Calculated properties

r2SCAN meta-GGA predicts that monoclinic Ag3 Ga1 In3 Sb1 (Pm) has a mean distance from the Ga site to its 10 nearest neighbours of 3.138 Å.
SevenNet-l3i5 (machine-learned potential) gives rhombohedral Fe2 O6 Pb1 Sn1 (R3) a volume of 12.6 Å³/atom.
DFT (PBE) gives trigonal Ag6 Al1 Co5 (P3m1) a formation energy of 0.25 eV/atom.
HSE06 hybrid DFT predicts that a freestanding sheet of Mo1 Se4 W1 (-0.5% biaxial strain in its plane) has a theoretical smallest direct gap of 2.116 eV.
PBE+D3(BJ) gives B1 barium monoselenide (at 1 GPa) a mean electron effective mass of 0.39 m_e.
DFT (PBEsol) predicts that rhombohedral Fe3 Ru1 Si4 (R3) has an elastic constant C44 of 129.1 GPa.
r2SCAN meta-GGA gives orthorhombic Cl1 H1 Li2 O1 (Pnma) (remark: doubtful: it includes the strain energy of another functional's geometry) a formation energy of -1.79 eV/atom.
DFT (PBE) predicts that hexagonal Mo1 Re1 Te4 (P$\bar{6}$m2) (at 1.5 GPa) has a theoretical band gap of 0.00 eV.
DFT-LDA predicts that monoclinic Mo1 Te4 W1 (P2$_1$/m) has a density of states within about 0.4 eV of the Fermi level of 0.339 states/eV per atom.
MS2 predicts that a sheet of SnI2 (on the lattice of GeI2) has an electron affinity of 3.07 eV.
MACE-MPA-0 (machine-learned potential) predicts that tetragonal Ce1 Pt2 Si2 (P4/nmm) has a volume of 17.9 Å³/atom.
DFT (PBE) gives tetragonal beryllia (P4$_2$/mnm) (-1% biaxial strain in the (001) plane) a lowest optical phonon at the zone centre (negative if imaginary) of 182.4 cm⁻¹ and a mean electronic relative permittivity of 3.019. In experiments on unstrained BeO (P63mc), the electronic permittivity is 2.95 (square of refractive index).
PBE+D3(BJ) predicts that Ag2H2PCl (Pm) has a volume of 17.6 Å³/atom.
PET-MAD-S 1.6 (machine-learned potential) predicts that trigonal Al2 In1 (P$\bar{3}$m1) has a lowest optical phonon at the zone centre (negative if imaginary) of 51.47 cm⁻¹.
EAM (force field) predicts that cubic Fe1 Pt3 (Pm$\bar{3}$m) (on the lattice of Ni3Fe) (remark: without LO-TO splitting) has a highest zone-center phonon frequency of 305 cm-1.
PW91 gives cubic manganese aluminum (Pm$\bar{3}$m) (remark: not the ground state; doubtful: it includes the strain energy of another functional's geometry) a formation energy of -0.12 eV/atom. Experimentally, MnAl (phase not stated) has a formation enthalpy of -43.4 kJ/mol.
HSE06@PBE gives HfGe2SiO8 (Cmmm) (+3.6% uniaxial strain along [010], other dimensions held) a theoretical band gap of 4.02 eV.
DFT (PBEsol) gives NiAuSi4 (P4/mmm) (at 4.5 GPa) a volume of 14.9 Å³/atom.
DFT (PBEsol) predicts that α-magnesium sulphate (-1% biaxial strain in the (001) plane) has a volume of 10.9 Å³/atom. In the lab, unstrained MgSO4 (Cmcm) shows a volume of 10.96 Å³/atom (4 K, diffraction).
DFT (PBE) predicts that beta-germanium(IV) nitride (+3% biaxial strain in the (0001) plane, other dimensions held) has an energy relative to the unstrained cell of 28.51 meV/atom and a mean in-plane stress, positive in tension of 11.22 GPa.
r2SCAN meta-GGA predicts that hexagonal close-packed rhenium (+1.5% biaxial strain in the (0001) plane) (remark: doubtful) has a mean Fermi velocity of 4.761 10⁵ m/s.
PET-MAD-S 1.6 (machine-learned potential) predicts that Zr3Al3C5 (P63/mmc) (+2% biaxial strain in the (0001) plane, other dimensions held) has an energy relative to the unstrained cell of 15.07 meV/atom and a mean in-plane stress, positive in tension of 9.455 GPa.
PBEsol+D3(BJ) gives a freestanding sheet of S2 Se2 Si1 Sn1 (+1.2% biaxial strain in its plane) a theoretical band gap of 0.17 eV.
LAK gives monoclinic Al3 Pt1 (P2/m) a volume of 16.9 Å³/atom.
DFT (PBEsol) gives monoclinic N5 Nb4 V1 (C2/m) (remark: not the ground state) a density of states within about 0.2 eV of the Fermi level of 0.512 states/eV per atom and a largest spin moment on one atom of 0.000 μB.
PBE+D3(BJ) gives InGa5Al2Se8 (P3m1) (+1.5% biaxial strain in the (0001) plane) a strain normal to the (0001) plane of -0.930 %.
DFT-LDA gives zinc-blende germanium carbide a shear modulus (Hill average) of 168.8 GPa, a Young's modulus (Hill average) of 394.1 GPa, an elastic constant C11 of 357.6 GPa, an elastic constant C12 of 117.2 GPa, an elastic constant C44 of 211.9 GPa and a Poisson's ratio (Hill average) of 0.167.
DFT (PBE) predicts that monoclinic Al1 Co1 Cu1 (Pm) (at 2.5 GPa) has a density of states within about 0.4 eV of the Fermi level of 0.819 states/eV per atom, a spin polarisation near the Fermi level of -39.45 % and a largest spin moment on one atom of 0.999 μB.
DFT (PBE) gives a freestanding sheet of Bi1 Sb1 Se1 Te2 (+1% biaxial strain in its plane) a hole mass (harmonic mean over directions) of 0.571 m_e, an energy relative to the unstrained cell of 1.296 meV/atom and a mean in-plane stress, positive in tension of 0.742 N/m.
DFT (PBE) predicts that tetragonal Ge1 In1 (I$\bar{4}$m2) (remark: doubtful: it includes the strain energy of another functional's geometry) has a formation energy of 0.22 eV/atom.
DFT (PBEsol) gives tetragonal Ge2 O6 Ti1 (I4/mmm) (on the lattice of Hf2TiO6) a mean distance to the nearest neighbour of 2.141 Å and a mean distance from the Ge site to its 8 nearest neighbours of 2.142 Å.
PET-OMat-S (machine-learned potential) gives cubic In1 Mn1 Ni2 (Fm$\bar{3}$m) (-0.8% biaxial strain in the (001) plane) an energy relative to the unstrained cell of -0.105 meV/atom and a mean in-plane stress, positive in tension of 0.142 GPa.